Simulation summary

With ωB97M-V/C-PCM//B3LYP-D4, we obtain for Si-Si bond cleavage in SiH2(SiH3)-SiH3 (a cluster model of silicon) by HF2⁻ in aqueous solution (microsolvated by 3 extra waters, 1 mol/L etchant, associative route) (remark: this method missed its lab check; the change with temperature is unreliable; rough, as its top isn't a saddle) a log10 of the per-bond transition state theory rate in s⁻¹ at 80 °C in 1 M etchant of -4.1.

Calculations on the point defect Au_i in beta-gallium oxide with r2SCAN (remark: the guest may have taken a host atom's site; this charge state isn't settled) yield a closest gold–oxygen distance, charge state +4 of 1.92 Å.

With r²SCAN+rVV10, we obtain for a freestanding (011)-oriented Hf0.5Zr0.5O2 thin film 8 cation layers thick, cut from the ferroelectric orthorhombic Pca2_1 phase (polar c axis, alternating Hf/Zr planes, Cl⁻ and H⁺ added to the positive and negative faces respectively, 1 of each per 37 Å² surface cell) (remark: not checked against measurements) an interlayer separation Δz between cation planes 1 and 2 (plane 1 at the positive polar surface) of 1.398 Å, an interlayer separation Δz between cation planes 2 and 3 (plane 1 at the positive polar surface) of 1.971 Å, an interlayer separation Δz between cation planes 3 and 4 (plane 1 at the positive polar surface) of 1.723 Å, an interlayer separation Δz between cation planes 4 and 5 (plane 1 at the positive polar surface) of 1.838 Å, an interlayer separation Δz between cation planes 5 and 6 (plane 1 at the positive polar surface) of 1.736 Å and an interlayer separation Δz between cation planes 6 and 7 (plane 1 at the positive polar surface) of 1.876 Å.

With LAK on r²SCAN geometries, we obtain for an In atom (neighbours O at 2.08, 2.10, 2.13, 2.18 and 2.23 Å; nearest metal In at 3.12 Å; 4.67 Å from the defect) at an O vacancy (charge +1; the missing O was bonded to 3 In; nearest metals In at 1.5 Å, In at 1.9 Å, In at 3.4 Å, Zn at 3.5 Å and In at 3.5 Å) in indium zinc oxide (amorphous, 2 In per 1 Zn) (remark: a learned potential made the glass; it may ionize in a larger cell; this form is never the stable one in HSE06) a spin-up minus spin-down s-electron count in the atomic PAW sphere of 0.004 electrons, a np↑ − np↓ within the atomic PAW sphere of 0.002 electrons and a nd↑ − nd↓ in the atom's PAW sphere of 0.001 electrons.

Calculations on decomposition of adsorbed RhCl(PF3)2 to adsorbed RhCl(PF3) and adsorbed PF3 on Al/Rh-terminated RhAl(110) with harmonic transition-state theory on rev-vdW-DF2 (remark: this method missed its lab check on barriers; it probably has a faster way to split; only an estimate, as no saddle converged) yield a log10 of the forward rate constant in s⁻¹ at 200 °C of 7.1, a log10 of the forward rate constant in s⁻¹ at 300 °C of 8.2, a log10 of the forward rate constant in s⁻¹ at 400 °C of 9.1, a base-10 logarithm of the per-site reverse rate constant in s⁻¹ at 300 °C and unit coverages of -0.1 and a base-10 logarithm of the reactive sticking coefficient at 300 °C of 0.0.

Calculations on the transition state in the aqueous cleavage of the Al-O bond of Al(OH)2(H2O)-OSi(OH)3 (a cluster model of a silicate of Al) by water (3 further explicit waters, in pure water, hydrolysis; at this point: Al-O breaks) with B3LYP-D4/C-PCM yield a distance between the central Al and the leaving O of 2.741 Å and a magnitude of the imaginary vibrational frequency of 64 cm⁻¹.

Measurements on Ti5Si4 (P41212) find a formation enthalpy of -683 kJ/mol (mass spectrometry). Calculations on Ti5Si4 [P41212] with rev-vdW-DF2 yield a formation enthalpy of -0.8 eV/atom.

Calculations on a full inhibitor layer of acetic acid (bound by AcOH → C2H3O2* + ½ H2) on clean tungsten (110) surface (surface cell area 1.48 nm², 7.4 molecules nm⁻²) with rev-vdW-DF2//r²SCAN+rVV10 (remark: r2SCAN+rVV10 missed its lab check on layers' densities and losses) yield an average reaction energy per molecule of -2.04 eV and a reaction energy of re-inserting the least stable molecule into the layer of -0.48 eV.

With HSE06, we obtain for the point defect Mg_Ti in tetragonal strontium titanate [I4/mcm] (charge -1, spin 1/2, about C1 symmetry, nucleus: O with 1 Ti at 1.82 Å, 1 Mg at 2.03 Å and 3 Sr at 2.61 to 2.83 Å, 2.94 Å from the atom with the most spin) (remark: this charge is never the stable one; some of the distortion may be the host's own) a Np↑ − Np↓ in the atom's PAW sphere of 0.022 electrons.

Calculations on an adlayer of TiCp on Al-terminated Al3Ti(110) (surface cell area 1.87 nm²) with r²SCAN+rVV10//rev-vdW-DF2 (remark: not checked against measurements; may include the slab's own magnetism; the program warned about an electronic state) yield an E_form per adsorbate (mean, 3.7 nm⁻², reference states Ti(s), CH4(g), H2(g)) of 4.59 eV.

With rev-vdW-DF2, we obtain for Sn_2/AlN(10-10) (clean surface) (putative global minimum, unreacted with the surface) (remark: the same calculation in r2SCAN+rVV10 missed its lab check; the program warned about an electronic state) an average binding energy per atom of the supported cluster, free-atom reference (positive = bound) of 3.08 eV.

Calculations on solid In(C6H13O)3(C7H10N2) (C6H13O has SMILES CCC(C)([O-])CC, C7H10N2 has SMILES CN(C)c1ccncc1) (molecular solid, space group: P21/c, formula units per primitive cell: 4) with rev-vdW-DF2 (remark: this method missed its lab check on differences between like compounds; this functional's sublimation energies depend on the pseudopotentials) yield a static energy of sublimation ΔE_sub, phonons and molecular vibrations excluded of 202.2 kJ mol⁻¹, an estimated sublimation enthalpy ΔH_sub at 298 K (static ΔE_sub − 2RT) of 197.2 kJ mol⁻¹, a negative of the intermolecular lattice energy of 216.1 kJ mol⁻¹ and an energy change upon gas-phase geometry optimization of a molecule extracted from the crystal of -14.0 kJ mol⁻¹.